In experiments on Li3SeH (Pm-3m), a = 3.974 Å (cubic antiperovskite, 300 K, powder XRD). With hybrid DFT (HSE06), we obtain for antiperovskite Li3SeH an a of 3.918 Å, a ρ of 2.783 g/cm3, an average nearest-neighbor distance of 2.121 Å, a minimum first-shell distance around H of 1.959 Å and a longest H–X distance (X = first-shell neighbor) of 1.959 Å.
Calculations on tetragonal NbAlSr2O6 (P4/mmm, tetragonal) with hybrid DFT (HSE06) yield an a of 3.919 Å, a c of 7.790 Å, a ρ of 5.428 g/cm3, an average nearest-neighbor distance of 2.080 Å, a minimum first-shell distance around Nb of 1.942 Å and a longest Nb–X distance (X = first-shell neighbor) of 1.960 Å.
With hybrid DFT (HSE06), we obtain for Cs2La2TeSe3 (P3m1) an a of 4.536 Å, a c of 17.01 Å, a ρ of 4.977 g/cm3, an average nearest-neighbor distance of 3.224 Å, a minimum first-shell distance around Te of 3.219 Å and a longest Te–X distance (X = first-shell neighbor) of 3.219 Å.
Calculations on orthorhombic ordered Hf0.5Zr1.5MoGe2 (Amm2, orthorhombic) with DFT (r2SCAN) yield an a of 3.816 Å, a b lattice parameter of 9.641 Å, a c of 9.632 Å, a ρ of 8.758 g/cm3 and an average nearest-neighbor distance of 2.617 Å.
With DFT (r2SCAN), we obtain for monoclinic ordered Al0.6In0.4As0.4Sb0.6 (Cm, monoclinic) an a of 14.35 Å, a b lattice parameter of 4.353 Å, a c of 10.62 Å, a ρ of 4.739 g/cm3, an average nearest-neighbor distance of 2.561 Å and a ∠(a, c) of the conventional cell of 119.2 deg.
As measured, Bi2Te3 (rhombohedral, R-3m) has a density of 7.7 g/cm³ (293 K). Calculations on Bi2Te3 (C2) with HSE06+D3 yield an a of 4.377 Å, a b lattice parameter of 21.67 Å, a c of 7.517 Å, a ρ of 7.459 g/cm3, an average nearest-neighbor distance of 3.081 Å and a minimum first-shell distance around Te of 3.038 Å.
Calculations on monoclinic ordered Ta0.2Nb0.8Ru (P2/m, monoclinic) ([001] axis strained uniaxially by +1.6%) with DFT (r2SCAN) yield an a of 6.903 Å, a b lattice parameter of 3.057 Å, a c of 7.578 Å, a ρ of 11.06 g/cm3, an average nearest-neighbor distance of 2.649 Å and a minimum first-shell distance around Ta of 2.646 Å.
In the lab, COS (R3m) shows a = 6.21, c = 5.87 Å (F0_2, below 135 K). With HSE06+D3, we obtain for rhombohedral COS (R3m, rhombohedral) an a of 6.355 Å, a c of 5.883 Å, a ρ of 1.454 g/cm3, an average nearest-neighbor distance of 1.290 Å, a minimum first-shell distance around S of 1.547 Å and a longest S–X distance (X = first-shell neighbor) of 1.547 Å.
Calculations on monoclinic PtPd4Mn (C2/m, monoclinic) ((001) in-plane biaxial strain of +3%) with DFT (PBEsol) yield an a of 4.881 Å, a b lattice parameter of 8.440 Å, a c of 4.654 Å, a ρ of 12.50 g/cm3, an average nearest-neighbor distance of 2.711 Å and a minimum first-shell distance around Pt of 2.712 Å.
With DFT (PBEsol), we obtain for orthorhombic Ni7PtCoFe3 (Pmmm, orthorhombic) ((001) in-plane biaxial strain of -1%) an a of 3.494 Å, a b lattice parameter of 3.537 Å, a c of 10.66 Å, a ρ of 10.50 g/cm3, an average nearest-neighbor distance of 2.464 Å and a minimum first-shell distance around Fe of 2.456 Å.
With DFT (r2SCAN), we obtain for SrCa4Ag5 (P4/mmm) (-0.5% biaxial strain in the (001) plane) an a of 3.733 Å, a c of 18.51 Å, a ρ of 5.069 g/cm3, an average nearest-neighbor distance of 3.198 Å, a minimum first-shell distance around Sr of 3.374 Å and a longest Sr–X distance (X = first-shell neighbor) of 3.833 Å.
Calculations on rhombohedral Zn2Au2Pd (R-3m, rhombohedral) with DFT (r2SCAN) yield an a of 4.321 Å, a c of 14.39 Å, a ρ of 13.52 g/cm3 and an average nearest-neighbor distance of 2.630 Å.
With hybrid DFT (HSE06), we obtain for tetragonal La2SrTe2F4 (I4/mmm, tetragonal) ([001] axis strained uniaxially by +1%) an a of 4.221 Å, a c of 21.44 Å, a ρ of 6.056 g/cm3, an average nearest-neighbor distance of 2.718 Å, a minimum first-shell distance around La of 2.643 Å and a longest La–X distance (X = first-shell neighbor) of 2.643 Å.
Measurements on unstrained Mo5Ge3 (W5Si3 type, I4/mcm) find a = 9.837, c = 4.973 Å. Calculations on tetragonal Mo5Ge3 (I4/mcm, tetragonal) ([110] axis strained uniaxially by -2.25%) with DFT (r2SCAN) yield an a of 9.775 Å, a c of 4.989 Å, a ρ of 9.727 g/cm3, an average nearest-neighbor distance of 2.544 Å, a minimum first-shell distance around Ge of 2.494 Å and a longest Ge–X distance (X = first-shell neighbor) of 2.841 Å.
With DFT (r2SCAN), we obtain for trigonal In4Ag3Ni5 (P3m1, trigonal) an a of 4.394 Å, a c of 11.09 Å, a ρ of 9.638 g/cm3 and an average nearest-neighbor distance of 2.642 Å.
Calculations on monoclinic AgPt2Ru3 (Cm, monoclinic) ((001) in-plane biaxial strain of -0.5%) with DFT (r2SCAN) yield an a of 14.29 Å, a b lattice parameter of 2.711 Å, a c of 4.800 Å, a ρ of 15.16 g/cm3, an average nearest-neighbor distance of 2.635 Å and a minimum first-shell distance around Pt of 2.615 Å.